First-principles data

According to DFT-r2SCAN, fluorite-type AuIn2 has a volume of 23.7 Å³/atom. Measurements on it find a volume of 22.91 Å³/atom (diffraction).
At the MACE-MPA-0 (machine-learned potential) level, yttrium nickel borocarbide (YNi2B2C) (I4/mmm) shows a volume of 10.8 Å³/atom.
According to LAK, rock-salt lithium bromide (Fm-3m) has a volume of 20.8 Å³/atom. In the lab, it shows a volume of 20.81 Å³/atom (diffraction).
According to PET-MAD-S 1.6 (machine-learned potential), 3C-carborundum (+0.5% biaxial strain in the (001) plane) has a volume of 10.4 Å³/atom. When unstrained SiC (F-43m) is measured, the volume is 10.35 Å³/atom (diffraction).
According to DFT-r2SCAN, sodium hexafluorophosphate (NaPF6) (Fm-3m) (+3% biaxial strain in the (001) plane) (remark: doubtful) has a volume of 15.1 Å³/atom. Measurements on unstrained NaPF6 (Fm-3m) find a volume of 13.79 Å³/atom (diffraction).
According to PBE+D4, cubic boron monoarsenide (F-43m) (+1.5% biaxial strain in the (001) plane) has a volume of 13.8 Å³/atom. Experimentally, unstrained BAs (F-43m) has a volume of 13.63 Å³/atom (diffraction).
At the GFN1-xTB (tight binding) level, palladium (Pd) (at 15 GPa) shows a volume of 14.6 Å³/atom. In the lab, Pd (Fm-3m) at ambient pressure shows a volume of 14.75 Å³/atom (diffraction).
At the EAM (force field) level, Zr (Fm-3m) shows a volume of 23.3 Å³/atom. Experimentally, Zr (Im-3m) has a volume of 23.72 Å³/atom (diffraction).
According to DFT-r2SCAN, TiTaRe2 (P4mm) has a volume of 15.7 Å³/atom.
According to PBE+D3, NaInSe2 (R-3m) has a volume of 23.9 Å³/atom. In the lab, it shows a volume of 23.79 Å³/atom (diffraction).
At the DFT (LDA) level, Ru4Al3Si (Im-3m) shows a volume of 12.6 Å³/atom.
At the Tersoff (force field) level, bromellite (beryllium monoxide) (at 20 GPa) shows a volume of 6.8 Å³/atom. Experiment gives BeO (P63mc) at ambient pressure a volume of 6.90 Å³/atom (diffraction).
According to DFT-PBEsol, B11 TiAu has a volume of 16.4 Å³/atom. Measurements on TiAu (Pm-3m) find a volume of 17.23 Å³/atom (diffraction).
According to DFT-PBEsol, ordered Sn0.5Ge0.25Si0.25 (P-4m2) has a volume of 27.7 Å³/atom.
At the DFT-PBEsol level, B1 scandium monoarsenide shows a volume of 19.9 Å³/atom. In the lab, ScAs (Fm-3m) shows a volume of 20.39 Å³/atom (diffraction).
At the MACE-MPA-0+D3(BJ) (machine-learned potential) level, TiO2(B) (C2/m) shows a volume of 12.1 Å³/atom. Experimentally, TiO2 (P42/mnm) has a volume of 10.39 Å³/atom (300 K, diffraction).